First-principles data

Q: What does PET-OMAD-S (machine-learned potential) give for SrH2 (Fm-3m)?
A: The bulk modulus is 36 GPa.
Measurements on SrH2 (P63/mmc) find a bulk modulus of 42.4 GPa (extrapolated to zero pressure from above about 7 GPa, at room temperature, by x-ray diffraction under compression, on a powder).

Task: estimate the GGA-PBEsol result for Ru₂RhPt (P4mm, No. 99).
Answer: bulk modulus 316 GPa

Q: What does GGA-PBEsol give for AgSn₃ (P6̄m2, No. 187)?
A: The bulk modulus is 61 GPa.

Task: estimate the GGA-PBEsol result for Ta2AsP (P-6m2).
Answer: bulk modulus 201 GPa

Q: What does PET-MAD-S 1.6 (machine-learned potential) give for magnesium metagermanate (R3̄c, No. 167)?
A: The bulk modulus is 110 GPa.
In experiments on MgGeO3 (ilmenite, R-3), the bulk modulus is 195 GPa (diamond-anvil powder XRD).

Q: What does r²SCAN give for AgNiSn2 (P-3m1)?
A: The bulk modulus is 89 GPa.

Q: What does PET-OMAD-S (machine-learned potential) give for TiAl2 (Fm-3m)?
A: The bulk modulus is 68 GPa.

Q: What does GGA-PBEsol give for zincblende cadmium(II) selenide (F4̄3m, No. 216)?
A: The bulk modulus is 52 GPa.
Experimentally, CdSe (wurtzite, P63mc) has a bulk modulus of 53 GPa.

Q: What does GGA-PBEsol give for BeZnS₂ (P4̄m2, No. 115) (-3.6% axial strain in the [001] direction)?
A: The bulk modulus is 92 GPa.

Task: estimate the GGA-PBEsol result for body-centered cubic metallic lithium.
Answer: bulk modulus 14 GPa
When Li (Im-3m) is measured, the bulk modulus is 12.1 GPa.

Q: What does GGA-PBEsol give for calcium magnesium dioxide (P4/mmm, No. 123)?
A: The bulk modulus is 131 GPa.

Task: estimate the PET-OMAD-S (machine-learned potential) result for CdCl2 (Pnnm) (on the lattice of CaCl2).
Answer: bulk modulus 16 GPa

Task: estimate the GGA-PBEsol result for Ta₂MoN₃ (P6̄m2, No. 187).
Answer: bulk modulus 364 GPa

Q: What does r²SCAN give for AgAl (P63/mmc)?
A: The bulk modulus is 102 GPa.

Task: estimate the GGA-PBEsol result for HfSiS (P4/nmm, No. 129).
Answer: bulk modulus 149 GPa

Task: estimate the GGA-PBEsol result for MgBe₇ (P6̄m2, No. 187).
Answer: bulk modulus 100 GPa